Simulation summary

Task: estimate the PET-OMat-S+D3(BJ) (machine-learned potential) result for CdZnTe2 [P-4m2].
Answer: cell volume per atom 31.3 Å3/atom

Q: What does DFT-r2SCAN give for HfNa2Cs2Se3S [P1]?
A: The cell volume per atom is 37.7 Å3/atom.

Q: What does DFT-PBEsol give for CuAl2-type iron hemiboride (under 8 GPa pressure)?
A: The cell volume per atom is 8.3 Å3/atom.
In the lab, Fe2B (I4/mcm) at ambient pressure shows a volume of 9.24 Å³/atom (diffraction).

Q: What does CHGNet 0.3.0 (machine-learned potential) give for AuIn2 [Fm-3m] (-0.75% uniaxial strain along [110])?
A: The cell volume per atom is 25.0 Å3/atom.
Experiment gives unstrained AuIn2 (Fm-3m) a volume of 22.91 Å³/atom (diffraction).

Q: What does HISS give for Al5CuZr [P4/mmm]?
A: The cell volume per atom is 16.7 Å3/atom.

Q: What does DFT (LDA) give for CsMgSb [P4/nmm]?
A: The cell volume per atom is 33.6 Å3/atom.

Task: estimate the MACE-MPA-0 (machine-learned potential) result for Ga3In2As4P [Cm].
Answer: cell volume per atom 25.4 Å3/atom

Task: estimate the DFT-r2SCAN result for ZnMg3O4 [Pm-3m] (+2% isotropic strain within the (001) plane).
Answer: cell volume per atom 9.6 Å3/atom

Task: estimate the DFT-HSE06 result for Zn3Hg2S2Te3 [R3m] (+1% isotropic strain within the (10-10) plane).
Answer: cell volume per atom 28.0 Å3/atom

Task: estimate the AM05 result for Al3InN2P2 [P3m1].
Answer: cell volume per atom 16.1 Å3/atom

Q: What does SevenNet-0 (machine-learned potential) give for GaAl3La4O12 [P-1]?
A: The cell volume per atom is 11.4 Å3/atom.

Q: What does SOGGA give for Al3AgTi4 [Pmmm]?
A: The cell volume per atom is 15.8 Å3/atom.

Q: What does DFT-r2SCAN give for Ga2InSb2As [Imm2]?
A: The cell volume per atom is 28.6 Å3/atom.

Task: estimate the PET-OMAD-S (machine-learned potential) result for LuScZnIn [I4/mmm].
Answer: cell volume per atom 21.0 Å3/atom

Q: What does MS0 give for K2NaH2F [Cmcm]?
A: The cell volume per atom is 18.5 Å3/atom.

Task: estimate the Stillinger-Weber (force field) result for Zn2SeTe [P3m1].
Answer: cell volume per atom 25.6 Å3/atom